First-principles data

Y2C electride (R-3m), (11-20) surface, 5.4 Å film | r2SCAN | electron work function: 2.96 eV; vs experiment: Y2C (R-3m): work function 2.9 eV (polycrystal, photoelectron spectroscopy)
C49 TiSi2 (Cmcm), (001) facet, d_slab = 7.2 Å | PBEsol | electron work function: 4.33 eV; vs experiment: TiSi2 (Fddd): work function 3.95 eV
ilmenite-type NaNbO3 (R-3), (10-11) facet, d_slab = 17.9 Å | WC | VBM depth below vacuum: 6.33 eV
LiCaCu4 (Cmmm), Zr_Ca, 25% zirconium, +0.5% biaxial epitaxial strain on (100), i.e. {11-20} referred to the hexagonal parent cell | PBEsol | density of states within about 0.4 eV of the Fermi energy: 0.495 states/eV per atom
ordered Hf0.5Ti0.5O2 (C2/m), (100) facet, d_slab = 12.2 Å | PBE | avg. NN distance rNN: 1.913 Å | distance between the top and bottom atomic planes of the slab: 12.12 Å | smallest interatomic separation: 1.816 Å
ordered Mo0.5W0.5Se2 (P-6m2), neutral V_Mo, relative to the pure elements, supercell of 24 atoms | PBE+D3(BJ) | formation enthalpy: 5.30 eV
ordered Sc0.5Al0.5N (Cm), Sr_Sc (site 2 of 3), 8.33% Sr-doped | PBE | M_tot per cell: 0.999 μ_B | largest single-site spin moment (m_max): 0.367 μ_B
cristobalite-type BAsO4, (100) facet, d_slab = 6.9 Å | PBE | avg. NN distance rNN: 1.500 Å | distance between the top and bottom atomic planes of the slab: 7.161 Å | smallest interatomic separation: 1.408 Å
Sn2PtSSe5 (Cm), 2D sheet, 1-layer slab | PBE+D3(BJ) (remark: doubtful) | electron affinity (EA): 4.55 eV
γ''-NbNi3 (I4/mmm) | vdW-DF-C09 (remark: doubtful: it includes the strain energy of another functional's geometry) | heat of formation: -0.32 eV/atom; vs experiment: NbNi3 (Pmmn): formation enthalpy -130 kJ/mol (give or take 0.049, by calorimetry)
YScTa2O8 (P2) | GW (G0W0@PBE) | calculated Eg: 5.91 eV
chalcopyrite-type CuPN2, (110) facet, d_slab = 9.3 Å | r2SCAN | avg. NN distance rNN: 1.714 Å | distance between the top and bottom atomic planes of the slab: 8.941 Å | smallest interatomic separation: 1.548 Å
anhydrite (CaSO4) (Cmcm), (100) facet, d_slab = 3.5 Å | r2SCAN | surface energy per unit area: 0.43 J/m2
Cd2HgS2Te (P3m1) | PBEsol | softest optical mode frequency at q = 0 (negative if unstable): 23.17 1/cm
LiGaO2 (I41/amd), (001) facet, d_slab = 10.7 Å | LDA (remark: doubtful: it includes the strain energy of another functional's geometry) | surface energy per unit area: 1.38 J/m2
Fe2Ni, (10-10) film, about 10 Å thick ({211} on the underlying cubic axes), with Ru for the outermost Fe | LDA | magnetic moment: 1.35 μ_B/atom
KCuMnS2 (I-4m2), (100) facet, d_slab = 5.8 Å | PBEsol | largest single-site spin moment (m_max): 3.725 μ_B
ordered InBr0.25Cl0.75, 2D sheet | rSCAN (remark: doubtful: it includes the strain energy of another functional's geometry) | ΔE_mix vs. isostructural 2D InCl and 2D InBr: 6.418 meV/atom
ordered Zr0.5Ti0.5C (P4/mmm), (110) facet, d_slab = 4.5 Å | PBE (remark: doubtful) | density of states within about 0.2 eV of the Fermi energy: 0.085 states/eV per atom
Mg3F2Br4 (I4/mmm), Se substituting for Br, 1 in 16 | PBEsol | M_tot per cell: 0.999 μ_B | largest single-site spin moment (m_max): 0.464 μ_B
NiPS3 (C2/m) | HSEsol | calculated maximum bandgap in the neighbourhood of the Fermi energy: 2.631 eV | calculated E_LUMO − E_HOMO: 2.631 eV | largest single-site spin moment (m_max): 1.534 μ_B; vs experiment: band gap 1.6 eV (monoclinic, approximate), ordered moment 1.05 μB (monoclinic layered honeycomb, for Ni, quoted from earlier experiment)
GeSi2N4 (Cc), neutral V_N (site 1 of 4), relative to the pure elements, supercell of 28 atoms | PBEsol | formation enthalpy: 4.27 eV
BiSb3S3Te3 (Cm), sheet, 2 layers | PBEsol+D3(BJ) (remark: doubtful) | electron affinity (EA): 5.48 eV
MgZn4O5 (I4/mmm), (110) surface, 4.3 Å film | B3LYP | electron affinity (EA): 3.02 eV; vs experiment: Zn0.8Mg0.2O (P63mc): electron affinity 3.7 eV (film, UPS and UV-vis Tauc gap)